At the r2SCAN+U level, Fe₂KO₃ in P2₁/m (remark: the magnetic order is undecided) shows a largest atomic moment of 3.92 μB, a magnetisation of 0.16 T and a lead of parallel spins over the best other order of -58.4 meV per magnetic atom.

According to r2SCAN meta-GGA, Al₂GdPt in Cmcm has a volume of 19.4 Å³ per atom.

At the r2SCAN meta-GGA level, IrRh₂Sn₃Ta₃ in Imm2 shows a computed band gap of 1.24 eV.

According to r2SCAN+rVV10, BrOU in P4/nmm has a largest atomic moment of 2.34 μB, a magnetisation of 0.00 T and a lead of parallel spins over the best other order of -8 meV per magnetic atom.

At the r2SCAN meta-GGA level, LaSCl in P21/c shows a shear modulus of 19 GPa and a Young's modulus of 50 GPa.

At the HSE06 hybrid DFT level, cubic zinc nitride shows a computed band gap of 0.90 eV. When Zn3N2 (Ia-3) is measured, the optical gap is 1.25 eV (film, optical transmission).

According to r2SCAN+rVV10, rubidium metatitanate in Cmcm has a density of 4.31 g/cm³, an energy above competing phases of -52 meV/atom and a cohesive energy of 5.20 eV/atom.

According to r2SCAN meta-GGA, CoGe₂Ni in P2₁/m has a bulk modulus of 160 GPa.

At the DFT (PBE) level, Ga₄Mg₄Y₃ in Immm shows a volume of 22.1 Å³ per atom.

At the r2SCAN meta-GGA level, HfReTc₃Zr in R3m shows a volume of 17.0 Å³ per atom.

According to r2SCAN+rVV10, CrCsF₄ in P6̄2m has a net magnetic moment of 0.00 μB per atom.

According to r2SCAN+rVV10, C₉Cl₈Mn₃Na₂ in P3̄m1 has a volume of 17.5 Å³ per atom.